## NiAs-type cobalt monoantimonide
DFT-LDA results
remark: without LO-TO splitting
highest-frequency Γ mode without LO–TO splitting: 289 1/cm

## MgHgSi2P4 [I-4]
hybrid DFT (HSE06) results
calculated E_gap: 2.22 eV

## Sc4InGaN6 [C2/m]
DFT (r2SCAN) results
⟨d⟩ from the Ga site to its 6 NNs: 2.202 angstrom

## monoclinic NbTe2 [C2/m]
SCAN results
electronic density of states near the Fermi level (within about 0.4 eV): 0.386 states/eV per atom

## CuC2N2Se2 [P-1]
r2SCAN+D3(BJ) results
remark: without LO-TO splitting
highest-frequency Γ mode without LO–TO splitting: 2173 1/cm

## Ge5SSeTe3 [Cm], +2% biaxial strain in (001), no Poisson relaxation
DFT-LDA results
energy difference ΔE with respect to the unstrained lattice: 6.163 meV atom⁻¹
mean biaxial stress (tension positive): 1.964 GPa

## CaAuPdGe2 [I-4m2]
DFT (r2SCAN) results
D_calc: 8.301 g/cm3
average distance from each atom to its closest neighbor: 2.674 angstrom
lattice parameter a: 4.381 angstrom
c-axis length: 10.19 angstrom
⟨d⟩ from the Pd site to its 4 NNs: 2.555 angstrom

## YCuNiGe2 [I-4m2]
DFT (r2SCAN) results
ρ0λ along c: 8.636 10⁻¹⁶ Ω m²

## Mo6B3C [Amm2], biaxially strained by -0.5% in the (001) plane
DFT (r2SCAN) results
lowest Γ-point phonon frequency excluding acoustic modes (imaginary reported as negative): 119.0 1/cm

## Ga2AlP2As [I-4m2], biaxially strained by -1.5% in the (001) plane
DFT-LDA results
average volume per atom: 20.5 Å³/atom

## Cu3BiS4 [I-42m]
hybrid DFT (HSE06) results
electronic density of states near the Fermi level (within about 0.2 eV): 0.326 states/eV per atom

## HfZr2Se3Te3 [P3m1]
rVV10 results
elastic modulus C33: 43.73 GPa
elastic modulus C44: 12.02 GPa
VRH Poisson's ratio: 0.240

## LaTaN2O [Fmm2]
DFT (PBEsol) results
formation enthalpy: -2.05 eV per atom

## GaAl3N4 [Amm2], +2% [100] uniaxial strain
hybrid DFT (HSE06) results
calculated direct band gap: 4.474 eV
measured: Al0.75Ga0.25N (alloy, wurtzite, P63mc): band gap = 5.25 eV (film, 300 K, deep-UV photoluminescence)

## Cs2Au2TiS4 [C222]
hybrid DFT (HSE06) results
calculated E_gap: 1.90 eV

## Cs4ZnP2 [R-3m]
DFT (r2SCAN) results
lattice parameter a: 6.175 angstrom
c-axis length: 27.47 angstrom
D_calc: 3.619 g/cm3
average distance from each atom to its closest neighbor: 3.012 angstrom
shortest Cs nearest-neighbour distance: 3.534 angstrom
largest Cs–ligand distance in the first coordination shell: 3.770 angstrom

## MgZnSi2Sb4 [I-4]
DFT (r2SCAN) results
average volume per atom: 28.9 Å³/atom

## Al2SiS [I-42d]
PET-MAD-S 1.6 (machine-learned potential) results
bulk modulus: 71 GPa

## In3PBi2 [P3m1]
hybrid DFT (HSE06) results
calculated E_gap: 0.00 eV

## HfPtO4 [I4_1md]
DFT (r2SCAN) results
effective mass of electrons: 1.03 m₀

## SrPdMg [P-6m2]
DFT (PBEsol) results
formation enthalpy: -0.39 eV per atom

## NbPdGe [P-62m]
DFT (r2SCAN) results
average volume per atom: 15.9 Å³/atom

## In3GaSe2S2 [R3m]
DFT-LDA results
remark: without LO-TO splitting
highest-frequency Γ mode without LO–TO splitting: 295 1/cm

## monoclinic fergusonite lutetium niobate
hybrid DFT (HSE06) results
remark: doubtful: it includes the strain energy of another functional's geometry
formation enthalpy: -3.26 eV per atom

## TaNbV2O10 [Amm2]
WC results
formation enthalpy: -2.60 eV per atom

## Mo4Rh3Pt [Cmm2]
r2SCAN+SOC results
average volume per atom: 14.6 Å³/atom

## Ba2HfMnO6 [Fm-3m]
DFT (r2SCAN) results
remark: not the ground state; without LO-TO splitting
highest-frequency Γ mode without LO–TO splitting: 756 1/cm

## AlB2-type scandium diboride [P6/mmm], +1.6% biaxial strain in (0001), no Poisson relaxation
HSE12s results
electronic density of states near the Fermi level (within about 0.2 eV): 0.224 states/eV per atom
avg. Fermi velocity vF: 7.292 10⁵ m/s
energy difference ΔE with respect to the unstrained lattice: 9.147 meV atom⁻¹
mean biaxial stress (tension positive): 8.915 GPa

## CsAgF2 [R-3m]
DFT (r2SCAN) results
average volume per atom: 29.6 Å³/atom

## ZrSi5C6 [R3], constrained to the TiSi5C6 lattice
DFT (PBEsol) results
remark: without LO-TO splitting
highest-frequency Γ mode without LO–TO splitting: 931 1/cm

## Nb4GaGeC2 [P-6m2]
DFT (PBEsol) results
room-temperature resistivity: 21.4 μΩ·cm

## YMoN3 [Ama2]
AM05 results
calculated E_gap: 0.98 eV